Computed values

[HSE06 hybrid DFT] CoAl₅ intermetallic (I4/mcm, tetragonal), neutral point defect V_Al (2-fold site), 24-atom supercell, Co-rich conditions (remark: doubtful: it includes the strain energy of another functional's geometry): defect formation enthalpy ΔH_f = 1.68 eV
[DFT (PBEsol)] PdAg₃ intermetallic (Pmmn, orthorhombic): formation energy from the elements = -0.04 eV atom⁻¹
[PET-OMat-S (machine-learned potential)] Ta₃NbB₄ (tantalum niobium boride) (Pm3̄m, cubic): bulk modulus = 242 GPa
[AM05] GeCu2O4 (C2/c), Pb substituting for Ge, 1 in 4 (remark: doubtful: it includes the strain energy of another functional's geometry): substitution energy E_sub = 2.22 eV
[DFT-LDA] Ga₅AlN₂As₄ (Cm, monoclinic), point defect C_N (site 1 of 2), 1/6 substitution: density of electronic states g(E) within roughly 0.4 eV on either side of the Fermi level = 0.127 states/eV per atom
[EV93] Sc4Pt2Ag (R-3m): density of electronic states g(E) within roughly 0.2 eV on either side of the Fermi level = 0.816 states/eV per atom
[r2SCAN meta-GGA] CaGa₄ intermetallic (I4/mmm, tetragonal), point defect La_Ca, 1/9 substitution (remark: doubtful): substitution energy E_sub = -0.81 eV
[DFT (PBEsol)] MgZrIrIn intermetallic (F4̄3m, cubic), (1 1 0) surface, slab thickness = 6.9 Å: specific surface energy = 1.56 J m-2
[MACE-MPA-0 (machine-learned potential)] inverse Heusler Mn₂FeAl (F4̄3m, cubic): lowest zone-centre optic mode frequency (negative when imaginary) = 170.3 1/cm
[WC] Pd6Zn2B (Fm-3m), (111) surface, 18.3 Å film: density of electronic states g(E) within roughly 0.2 eV on either side of the Fermi level = 0.271 states/eV per atom
[DFT (PBEsol)] LaHI₂, neutral point defect V_H in a sheet, 64 atoms per supercell: electron affinity χ = 3.58 eV
[r2SCAN meta-GGA] NiFe2Se4, (001) film, about 10 Å thick (remark: doubtful): workfunction = 5.11 eV
[DFT (PBEsol)] Nb5Si2P (Fmmm), neutral Nb vacancy (4-fold site), 32-atom cell, from the pure elements: defect formation enthalpy ΔH_f = 1.98 eV
[DFT (PBEsol)] WPt₂Cu intermetallic (Cmmm, orthorhombic): density of electronic states g(E) within roughly 0.4 eV on either side of the Fermi level = 0.489 states/eV per atom
[HSE06 hybrid DFT] AgFeO₂ (silver iron oxide) (C2/c, monoclinic), (0 0 1) surface, slab thickness = 5.0 Å (remark: doubtful): theoretical band-gap energy = 1.76 eV [experiment: bulk AgFeO2 (3-layer polytype, R-3m): optical gap = 1.82 eV (powder, diffuse reflectance)]
[r2SCAN meta-GGA] ThIr₂Ge₂ (thorium iridium germanide) (Cmme, orthorhombic), point defect Sn_Ge (5-fold site), 1/12 substitution: density of electronic states g(E) within roughly 0.4 eV on either side of the Fermi level = 0.468 states/eV per atom
[HSE06 hybrid DFT] Hf₆FeNi intermetallic (I4/mmm, tetragonal), (1 0 0) surface, slab thickness = 11.2 Å: workfunction = 3.84 eV
[rMS-RPBEl] Rh₂WO₆ (rhodium tungsten oxide) (P4₂/mnm, tetragonal): theoretical band-gap energy = 0.00 eV
[DFT (PBEsol)] Sn₄Hf₃ZrS₁₂ (tin hafnium zirconium sulfide) (Pm, monoclinic): directional harmonic mean hole mass ⟨1/m_h*⟩⁻¹ = 0.584 mₑ, mixing energy relative to SnZrS₃ and SnHfS₃ in the Pnma structure = 0.090 meV per atom
[r2SCAN meta-GGA] Pt₅SSe₄Te₅ (P3m1, trigonal), point defect P_Se (site 4 of 4), 1/12 substitution (remark: doubtful: it includes the strain energy of another functional's geometry): substitution energy E_sub = 0.34 eV
[PET-OMat-S (machine-learned potential)] NdN (Fm-3m), (110) surface, 8.8 Å film: specific surface energy = 1.68 J m-2
[HSE06 hybrid DFT] La₂In₂Zn₂TeSe₅ (Pm, monoclinic): theoretical band-gap energy = 1.63 eV
[SCAN+rVV10] Zr2V3Al (R-3m): density of electronic states g(E) within roughly 0.4 eV on either side of the Fermi level = 1.466 states/eV per atom
[HSE06 hybrid DFT] MnCu₄In intermetallic (P6₃mc, hexagonal), neutral point defect In_Cu (site 2 of 2), 36-atom host supercell, chemical potentials taken from the elemental phases (remark: doubtful: it includes the strain energy of another functional's geometry): defect formation enthalpy ΔH_f = 0.75 eV